We ran PBE on Mg2N4SiSn (space group I-4) (+1.6% uniaxial strain along [001]) and found that its length of lattice vector a is 4.713 angstrom, its c-axis length is 9.030 angstrom, its mass per unit volume is 4.163 g cm⁻³, its avg. NN distance r_NN is 1.900 angstrom, its minimum first-shell distance around Mg is 2.092 angstrom and its d_max from Mg to its first coordination shell is 2.131 angstrom. We ran PBEsol on Hg2Pt (space group P4/mmm) (+3% uniaxial strain along [110], other dimensions held) and found that its softest optical mode frequency at q = 0 (negative if unstable) is 50.89 cm⁻¹. We ran MACE-MPA-0 (machine-learned potential) on WC-type NNb (+1% uniaxial strain along [0001]) and found that its volume per atom is 11.0 Å³/atom. Experimentally, unstrained NNb (P-6m2) has a volume of 10.44 Å³/atom (diffraction). We ran MACE-MPA-0 (machine-learned potential) on Fe9Ni (space group P-6m2) and found that its Voigt–Reuss–Hill shear modulus is 53.75 GPa, its E_VRH is 127.4 GPa, its c11 is 178.9 GPa, its c12 is 64.84 GPa, its c13 is -10.72 GPa and its c33 is 173.4 GPa. We ran LDA on a nanosheet of BiCl3 (+1.6% uniaxial strain in its plane, at right angles to a shortest lattice vector, other dimensions held) and found that its E_vac − E_CBM is 4.55 eV. We ran PBEsol on Au2CuLiSe2 (space group P-6m2) and found that its formation energy from the elements is -0.11 eV atom⁻¹. When AsGa3N2 (space group I-4m2) is calculated with LDA, the density of electronic states g(E) within roughly 0.2 eV on either side of the Fermi level is 0.087 states/eV per atom. We ran GW (G₀W₀@PBE) on AlGaInSb3 (space group Cm) and found that its theoretical bandgap energy is 0.94 eV. When MnSe (space group R-3m) (-1% biaxial strain in the (0001) plane) is calculated with PBE, the net magnetic moment μ is 0.00 Bohr magnetons per atom. We ran HSEsol on wurtzite AlN (space group P63mc) (at 3 GPa) and found that its theoretical minimum direct energy gap is 5.472 eV. As measured, AlN (adamantine, P63mc) at ambient pressure has a band gap of 6.2 eV (300 K). We ran SevenNet-l3i5 (machine-learned potential) on Al4Ir2MnNi (space group Cmmm) (remark: without LO-TO splitting) and found that its highest optical phonon frequency at Γ is 408 cm⁻¹. We ran PBEsol on NbW (space group P4/nmm) and found that its density of electronic states g(E) within roughly 0.2 eV on either side of the Fermi level is 0.633 states/eV per atom. When C3Nb4Ta2 (space group P-3m1) (-0.75% uniaxial strain along [1-100]) is calculated with SevenNet-l3i5 (machine-learned potential), the strain energy per atom is 0.609 meV atom⁻¹ and the uniaxial stress (tension positive) is -1.810 GPa. We ran PBEsol on Cd3Ni3S4 (space group Pm) and found that its volume per atom is 19.2 Å³/atom. We ran HSE06@PBE on Bi2Te3 (space group R-3m) (-0.8% biaxial strain in the (0001) plane) and found that its theoretical bandgap energy is 0.57 eV. Measurements on unstrained Bi2Te3 (tellurobismuthite, R-3m) find a band gap of 0.15 eV. When TiO2 (space group P3121) is calculated with rigid-ion Morse (force field), the volume per atom is 19.2 Å³/atom. Experiment gives TiO2 (P42/mnm) a volume of 10.39 Å³/atom (diffraction).